DFT results

We ran GGA-PBEsol on tetragonal lead diselenide [P4_2/mnm, tetragonal] and found that its DOS near EF (about ±0.2 eV) is 0.693 states/eV per atom.

We ran r²SCAN on AlB2-type niobium diboride and found that its phonon-induced electrical resistivity parallel to the basal plane at room temperature is 9.843 μΩ·cm, its 300 K lattice-scattering resistivity along c is 9.856 μΩ·cm, its λe-ph is 0.801 and its mean free path of electrons at room temperature is 6.681 nm. Measurements on it find a resistivity of 32 μΩ cm (hexagonal), a resistivity of 12 μΩ cm (298 K, probably sintered sample) and an electron–phonon coupling constant of 0.36 (polycrystal, by McMillan's formula, McMillan formula from calorimetric Tc and Debye temperature).

We ran GGA-PBEsol on tetragonal GaBP2 [P-4m2, tetragonal] ((001) biaxial strain, ε = +2%) and found that its VRH shear modulus G is 80.45 GPa, its Young's modulus E in the Hill approximation is 192.3 GPa, its elastic stiffness constant C11 is 209.0 GPa, its elastic stiffness constant C12 is 30.38 GPa and its elastic stiffness constant C13 is 66.88 GPa.

We ran GGA-PBEsol on trigonal RuRh [P3m1, trigonal] and found that its bulk resistivity at room temperature is 9.4 μΩ·cm.

When Sr4S3O [Pm-3m] is calculated with GGA-PBE (remark: doubtful: the cell and its end members may not have kept one structure), the mixing energy relative to SrO and SrS in the Fm-3m structure is 145.3 meV per atom.

When HfSiC2 [P3m1] (-0.8% uniaxial strain along [1-100]) is calculated with SevenNet-0 (machine-learned potential), the energy relative to the unstrained structure is 0.566 meV per atom and the longitudinal stress in uniaxial tension (+) or compression (−) is -1.757 GPa.

When hcp lanthanum metal [P6_3/mmc, hexagonal] is calculated with AM05 (remark: doubtful), the DOS near EF (about ±0.2 eV) is 1.787 states/eV per atom and the mean Fermi speed is 3.253 10⁵ m/s.

We ran LDA on Heusler GaPd2Sc and found that its mean atomic volume is 15.1 A^3/atom. When it is measured, the volume is 15.97 Å³/atom (diffraction).

When orthorhombic magnesium telluride [Cmc2_1, orthorhombic] is calculated with PET-OMAD-S (machine-learned potential), the mean atomic volume is 33.3 A^3/atom. In the lab, MgTe (P63mc) shows a volume of 32.42 Å³/atom (diffraction).

We ran r²SCAN on A15 SnTa3 and found that its mean atomic volume is 18.6 A^3/atom. Experimentally, it has a volume of 18.36 Å³/atom (diffraction).

When cubic hafnium(II) bromide [Fm-3m, cubic] is calculated with GGA-PBEsol (remark: doubtful), the mean Fermi speed is 2.109 10⁵ m/s.

When calcite-type scandium orthoborate is calculated with GGA-PBE, the mean atomic volume is 10.2 A^3/atom. When it is measured, the volume is 9.93 Å³/atom (diffraction).

When trigonal VWHfC3 [P3m1, trigonal] is calculated with GGA-PBEsol, the elastic stiffness constant C33 is 510.5 GPa, the elastic stiffness constant C44 is 236.8 GPa, the orientationally averaged unscreened plasma frequency is 4.584 eV, the in-plane Drude plasma frequency is 4.732 eV, the ħω_p,c is 4.273 eV and the mean ρ0 × λ over crystal directions is 10.91 10⁻¹⁶ Ω m².

We ran PET-OMAD-S (machine-learned potential) on Ga4Sb3P [P-43m] and found that its mean atomic volume is 26.2 A^3/atom.

When Mg2Si [Fm-3m] (-1.5% uniaxial strain along [001]) is calculated with HSE (remark: doubtful: the step to a band edge, which was taken from another method's bands, may not hold here), the calculated lowest direct bandgap is 2.609 eV. In experiments on unstrained Mg2Si (Fm-3m), the smallest direct gap is 2.17 eV.

We ran GGA-PBEsol on CuAu-ordered Ga2AsP [P-4m2] and found that its compression modulus is 76 GPa.

We ran GGA-PBEsol on tetragonal B2AlPSb2 [I-4m2, tetragonal] and found that its DOS near EF (about ±0.2 eV) is 0.267 states/eV per atom.

When Pb2SnSe3 [I4/mmm] is calculated with r²SCAN, the cell parameter a is 4.335 Å, the unit-cell parameter c is 18.39 Å, the ρ is 7.402 g/cm³ and the nearest-neighbor distance averaged over all atoms is 3.034 Å.

When sphalerite-type cadmium(II) selenide ((001) biaxial strain, ε = +1%) is calculated with GGA-PBEsol, the compression modulus is 50 GPa. Experiment gives unstrained CdSe (wurtzite, P63mc) a bulk modulus of 53 GPa.

When KTaO3 [Pm-3m] (-3% uniaxial strain along [001]) is calculated with PET-OMAD-S (machine-learned potential), the mean atomic volume is 12.4 A^3/atom. Measurements on unstrained KTaO3 (Pm-3m) find a volume of 12.69 Å³/atom (298 K, diffraction).

We ran LDA on rock-salt TaC [Fm-3m] (at 2 GPa) and found that its DOS near EF (about ±0.2 eV) is 0.299 states/eV per atom and its mean Fermi speed is 10.00 10⁵ m/s.

We ran GGA-PBEsol on tetragonal Hf2Ge [I4/mcm, tetragonal] ((001) biaxial strain, ε = +0.75%) and found that its strain perpendicular to the (001) plane is -0.437 %.

We ran GGA-PBE on cubic InNa [Fd-3m, cubic] and found that its mean atomic volume is 26.2 A^3/atom. Experiment gives it a volume of 24.63 Å³/atom (diffraction).

When hexagonal Ag2O [P-3m1] is calculated with GGA-PBEsol, the mean atomic volume is 13.7 A^3/atom. Experimentally, Ag2O (Pn-3m) has a volume of 17.50 Å³/atom (diffraction).